DFT results

formula & symmetry & functional & result & experimental value \\
\hline
Cs1 Mn1 Sb1 & P4/nmm, No. 129 & LDA & largest spin moment on one atom 3.567 μB; magnetocrystalline anisotropy (positive for an easy axis) 0.172 meV/atom; magnetocrystalline anisotropy per volume (positive for an easy axis) 0.865 MJ/m³; orbital moment of the most magnetic element 0.054 μB & ordered moment = 4.31 μB (for Mn, at 10 K, by neutron diffraction) \\
Mn1 O6 Pd1 Pt1 & P$\bar{3}$1c, No. 163 & rev-vdW-DF2 & largest spin moment on one atom 2.742 μB; energy relative to the P312 order -0.272 meV/atom & - \\